First-principles data

## copper nickel oxide Cu2NiO3 (space group No. 59)
r2SCAN meta-GGA results
Weiss constant θ: -126 K

## LaY4S6 (space group Cmcm)
r2SCAN meta-GGA results
Y–S nearest-neighbor distance: 2.72 Å
La–S nearest-neighbor distance: 2.87 Å

## calcium zirconium fluoride Ca5Zr3F22 (space group No. 18)
r2SCAN meta-GGA results
11 component of the elastic stiffness tensor in Voigt notation: 169 GPa
12 component of the elastic stiffness tensor in Voigt notation: 63.8 GPa
13 component of the elastic stiffness tensor in Voigt notation: 73.1 GPa
22 component of the elastic stiffness tensor in Voigt notation: 147 GPa
23 component of the elastic stiffness tensor in Voigt notation: 66.0 GPa
33 component of the elastic stiffness tensor in Voigt notation: 114 GPa

## Sr2Pt4Sb3As (space group No. 115)
r2SCAN meta-GGA results
electronic density of states N(EF) with SO coupling: 0.46 per eV per atom

## C16H14ClNO (space group No. 4)
r²SCAN+rVV10 results
N 2p orbital occupancy per atom: 3.2
mean energy of the filled nitrogen 2p states measured from the valence band edge: -4.28 eV
Cl 3p orbital occupancy per atom: 5.1
mean energy of the filled chlorine 3p states measured from the valence band edge: -3.28 eV

## palladium bismuth telluride Pd6BiTe (space group No. 123)
r2SCAN meta-GGA results
plasma energy ħω_p: 3.40 eV
square root of the mean-square Fermi velocity: 2.93 ×10⁵ m/s
electrical resistivity times electron MFP: 14.8 ×10⁻¹⁶ Ω m²
smallest intraband plasma frequency: 2.69 eV
ωp,max: 3.71 eV
ρλ along the most favorable axis: 13.3 ×10⁻¹⁶ Ω m²

## Y-Co-Zn compound Y2CoZn (space group No. 11)
r2SCAN meta-GGA results
worst-axis ρ0λ: 45.5 ×10⁻¹⁶ Ω m²

## RbCaH2F (space group No. 123)
r2SCAN meta-GGA results
cell volume per atom: 18 Å³/atom

## Sr(OH)F (space group Pmn21)
r2SCAN meta-GGA results
ΔHf: -2.8 eV per atom

## barium manganese niobium oxide Ba2MnNbO6 (space group No. 62)
HSE06 hybrid DFT results
calculated band gap Eg: 2.7 eV

## hafnium vanadium iron boride Hf2VFe5B2 (space group No. 127)
r2SCAN meta-GGA results
bulk elastic modulus: 240 GPa

## Ir2InGa2 (space group P4/mbm)
r2SCAN meta-GGA results
free-carrier plasma energy without interband screening: 5.06 eV
smallest principal value of unscreened ħω_p: 3.90 eV
lowest plasmon energy ħω_pl: 15.93 eV
opaque-surface solar absorptance α_sol: 40 %
T_lum (film thickness 10 nm): 26 %
hyperbolic bandwidth: 0.00 eV

## TlAg2PO4 (space group No. 23)
r²SCAN shifted to the HSE06 gap results
n(0): 2.07
optical dielectric constant: 4.27
real refractive index (589 nm): 2.14
long-wavelength birefringence: 0.113
optical birefringence at 589 nm: 0.144
νd: 19

## gamma-CoV2O6 (space group P-1)
HSE06 hybrid DFT results
max. abs. magnetic moment per Co atom (within atomic spheres): 2.60 Bohr magnetons
expt.: CoV2O6 (C2/m): ordered moment = 4.77 μB (for Co, including a large orbital part, at 4 K, by neutron diffraction, on a powder)

## calcium aluminum titanium oxide Ca2AlTiO5 (space group No. 9)
r²SCAN+U results
Pugh's ratio B/G: 2.17
longitudinal sound velocity vL: 7.81 km s⁻¹
transverse acoustic velocity: 4.17 km s⁻¹
average elastic wave velocity vm: 4.66 km s⁻¹
Debye temperature θD: 600 K
κph,min: 1.7 W/m-K

## Ra2AmSbO6 (space group No. 166)
HSE06 hybrid DFT results
calculated min. direct gap: 2.71 eV

## C4H8CuN2O6 (space group P21/c)
r²SCAN+U+rVV10 results
Bader volume averaged over N sites: 18.7 Å3
Bader volume averaged over H sites: 4.6 Å3
Bader volume averaged over Cu sites: 9.1 Å3
Bader volume averaged over C sites: 6.6 Å3
Bader volume averaged over O sites: 16.0 Å3

## Sc-Nb-Ir-Bi compound ScNbIr2Bi2 (space group No. 31)
r2SCAN meta-GGA results
11 component of the elastic stiffness tensor in Voigt notation: 221 GPa
12 component of the elastic stiffness tensor in Voigt notation: 102 GPa
13 component of the elastic stiffness tensor in Voigt notation: 103 GPa
22 component of the elastic stiffness tensor in Voigt notation: 216 GPa
23 component of the elastic stiffness tensor in Voigt notation: 102 GPa
33 component of the elastic stiffness tensor in Voigt notation: 221 GPa

## Ga2SnF8 (space group P-3m1)
r2SCAN meta-GGA results
Bader volume averaged over Ga sites: 7.8 Å3
Bader volume averaged over Sn sites: 19.5 Å3
Bader volume averaged over F sites: 15.3 Å3

## V-Cr-Rh compound VCrRh2 (space group No. 123)
r2SCAN meta-GGA results
net magnetization: 0.0 μB per atom

## thulium aluminum silicide TmAlSi (space group No. 63)
r2SCAN meta-GGA results
Tm 5d orbital occupancy per atom: 2.3
centre of gravity of the occupied Tm 5d states with respect to the Fermi energy: -2.60 eV
Al 3p orbital occupancy per atom: 2.1
centre of gravity of the occupied Al 3p states with respect to the Fermi energy: -4.21 eV
Si 3p orbital occupancy per atom: 3.0
centre of gravity of the occupied Si 3p states with respect to the Fermi energy: -3.14 eV

## calcium mercury fluoride CaHg4F10 (space group No. 87)
HSE06 hybrid DFT results
calculated band gap Eg: 3.5 eV

## rhombohedral Sb2Te3
HSE06 hybrid DFT results
calculated band gap Eg: 0.4 eV
expt.: band gap = 0.3 eV (rhombohedral)

## calcium manganese iron fluoride CaMnFeF6 (space group No. 102)
r²SCAN+U results
ΔHf: -3.2 eV per atom

## Li-Pu-Ir compound LiPuIr (space group No. 129)
r2SCAN meta-GGA results
electronic density of states N(EF) with SO coupling: 0.88 per eV per atom

## AgAlO2 (space group R3m)
r2SCAN meta-GGA results
main component Vzz of the EFG tensor at Ag: -11.0 ×10²¹ V/m²
Ag quadrupolar asymmetry parameter ηQ: 0.00
main component Vzz of the EFG tensor at Al: 0.99 ×10²¹ V/m²
Al quadrupolar asymmetry parameter ηQ: 0.00
magnitude of the Al quadrupole coupling constant: 3.52 MHz
highest-frequency Al NQR line: 1.06 MHz

## C8H20AgBiI5N (space group No. 2)
r²SCAN shifted to the HSE06 gap with spin–orbit coupling results
calculated onset energy in excess of the band gap Eg: 0.01 eV
photon energy hν at the 10 per micron onset of direct absorption: 2.59 eV
optical absorption coefficient for vertical transitions at a wavelength of 589 nm: 0.00 per μm
theoretical maximum power conversion efficiency of a 0.5 μm thick solar cell from direct absorption: 11.7 %

## lithium technetium oxide Li2TcO3 (space group No. 15)
r²SCAN shifted to the HSE06 gap results
n(0): 2.34
optical dielectric constant: 5.50
real refractive index (589 nm): 2.48
long-wavelength birefringence: 0.523
optical birefringence at 589 nm: 0.681
νd: 12

## Fe-Rh compound Fe4Rh (space group No. 166)
r2SCAN meta-GGA results
site-projected magnetic moment of Rh: 0.99 Bohr magnetons

## Y-Ni-Ga compound YNiGa3 (space group No. 119)
r2SCAN meta-GGA results
Bader volume averaged over Y sites: 16.0 Å3
Bader volume averaged over Ni sites: 15.9 Å3
Bader volume averaged over Ga sites: 17.8 Å3

## rubidium potassium hydride RbK5H6 (space group No. 12)
r2SCAN meta-GGA results
Bader volume averaged over Rb sites: 31.1 Å3
Bader volume averaged over K sites: 24.3 Å3
Bader volume averaged over H sites: 21.3 Å3

## C12H9O3PSe (space group No. 161)
r²SCAN+rVV10 results
effective mass of electrons: 5.60 m₀